Calculated properties

Measurements on NaC (I41/acd) find a volume of 17.13 Å³/atom (diffraction). NaC [No. 142] was studied in PET-OMat-S (machine-learned potential), where its mean atomic volume equals 18.2 Å^3/atom.

Within LDA, Ba₂ZrSnO₆ [No. 123] is found to have a m_e* of 0.33 mₑ.

Zn₂Au₂O₅ [No. 164] was studied in PBE+D3(BJ), where its mean atomic volume equals 11.7 Å^3/atom.

GeTi₃O₈ [No. 10] was studied in GGA-PBEsol, where its calculated bandgap equals 1.59 eV.

Co₂AlBi [No. 4] (-1% [010] uniaxial strain) was studied in GGA-PBE, where its mean atomic volume equals 15.1 Å^3/atom.

Within RPBE, Nb2CoCuSn2 [P3m1] is found to have a calculated bandgap of 0.00 eV.

Within r²SCAN, ε-HFeO₂ is found to have a net magnetic moment μ of 1.25 μB per atom.

TiWTa₂ [No. 12] (C2/m ordered phase, 44% dissimilar pairs) was studied in GGA-PBE, where its density of states within about 0.4 eV of the Fermi energy equals 1.250 states/eV per atom.